Calculated properties

We ran MS-B86bl on NiAs-type PtPb and found that its cell volume per atom is 22.0 Å³ per atom. Experimentally, it has a volume of 21.49 Å³/atom (diffraction).

We ran BEEF-vdW on ordered PbSn0.5Si0.5As2 (space group I-4, #82) and found that its cell volume per atom is 29.1 Å³ per atom.

We ran r²SCAN+rVV10 on chalcopyrite silver indium telluride and found that its cell volume per atom is 33.4 Å³ per atom. When it is measured, the volume is 33.02 Å³/atom (diffraction).

We ran r²SCAN+D3(BJ) on Zr5VAu2 (space group P-4m2) (remark: not the ground state) and found that its cell volume per atom is 19.7 Å³ per atom.

When Sc3HfTi2P6 (space group C2/m, #12) is calculated with DFT-PBEsol, the cell volume per atom is 16.8 Å³ per atom.

When ordered NaSn0.5Ge0.5Cl3 (space group R3, #146) is calculated with DFT (LDA), the cell volume per atom is 25.0 Å³ per atom.

When Cu3AsSe3S (space group R3m, #160) is calculated with DFT-PBEsol, the cell volume per atom is 20.2 Å³ per atom.

When In3Pt2 (space group C2/m, #12) is calculated with DFT-r2SCAN, the cell volume per atom is 20.1 Å³ per atom.

We ran DFT-HSE06 on AgErS2 (space group R-3m, #166) and found that its cell volume per atom is 21.3 Å³ per atom.

When LuSbO4 (space group C2/c, #15) is calculated with SevenNet-l3i5 (machine-learned potential), the cell volume per atom is 12.2 Å³ per atom.

We ran DFT-HSE06 on ordered Ta0.75Nb0.25Pd2 (space group C2/m, #12) and found that its cell volume per atom is 15.5 Å³ per atom.

When ordered Cd0.4Hg0.6S0.6Se0.4 (space group Imm2, #44) is calculated with HSE12s, the cell volume per atom is 27.0 Å³ per atom.

When BaMgAsBr (space group P4/nmm, #129) is calculated with DFT-PBEsol, the cell volume per atom is 28.3 Å³ per atom.

We ran rev-vdW-DF2 on phosphorus mononitride (space group P1, #1) and found that its cell volume per atom is 20.5 Å³ per atom.

When berndtite (tin disulfide) (space group P-3m1, #164) (under biaxial strain of -1.5% in the (0001) plane) is calculated with DFT (LDA), the cell volume per atom is 21.4 Å³ per atom.

When ordered MgSiP0.5Sb0.5As (space group C2, #5) (under biaxial strain of +1.5% in the (001) plane) is calculated with MACE-MPA-0 (machine-learned potential), the cell volume per atom is 25.0 Å³ per atom.

We ran BEEF-vdW on Ag4AuSn (space group C2, #5) (-2.4% strain applied along the [001] axis) and found that its cell volume per atom is 19.4 Å³ per atom.

We ran DFT-r2SCAN on Zr2CAs (space group R3m, #160) and found that its cell volume per atom is 16.5 Å³ per atom.

We ran DFT (LDA) on GaBNAs (space group P-6m2, #187) and found that its cell volume per atom is 15.5 Å³ per atom.

When BeZnGe2As4 (space group I-4, #82) is calculated with HISS, the cell volume per atom is 20.9 Å³ per atom.

When 1T-palladium diselenide (-1% strain applied along the [0001] axis) is calculated with rev-vdW-DF2, the cell volume per atom is 20.4 Å³ per atom. Experiment gives unstrained PdSe2 (Pbca) a volume of 21.20 Å³/atom (diffraction).

When HgAl2PbBr4 (space group C2/m, #12) is calculated with r²SCAN+SOC, the cell volume per atom is 33.6 Å³ per atom.

When TiGeO4 (space group Cmmm, #65) (+0.75% strain applied along the [001] axis) is calculated with DFT-r2SCAN, the cell volume per atom is 10.0 Å³ per atom.

When ZrTa2C (space group C2/m, #12) is calculated with DFT-PBEsol, the cell volume per atom is 15.9 Å³ per atom.

When CsK2P (space group Fm-3m, #225) is calculated with BEEF-vdW, the cell volume per atom is 36.3 Å³ per atom.

We ran DFT-HSE06 on NbVMo2 (space group Fm-3m) and found that its cell volume per atom is 15.3 Å³ per atom.

We ran DFT-r2SCAN on Sn4SSeTe2 (space group R3m) and found that its cell volume per atom is 29.5 Å³ per atom.

When Sc2Pd2HgAu (space group Amm2) is calculated with DFT-HSE06, the cell volume per atom is 18.1 Å³ per atom.

We ran PET-MAD-S 1.6 (machine-learned potential) on Fr2AsOCl4F (space group I4mm) and found that its cell volume per atom is 27.6 Å³ per atom.

When ZrSn (space group Cmcm, #63) is calculated with DFT-PBEsol, the cell volume per atom is 22.4 Å³ per atom.

When ordered MgS0.25Se0.25Te0.5 (space group P3m1, #156) is calculated with DFT-PBEsol, the cell volume per atom is 28.6 Å³ per atom.

We ran r²SCAN+rVV10 on SnZr3STe7 (space group P3m1) (-3.6% biaxial strain in the (0001) plane) and found that its cell volume per atom is 29.0 Å³ per atom.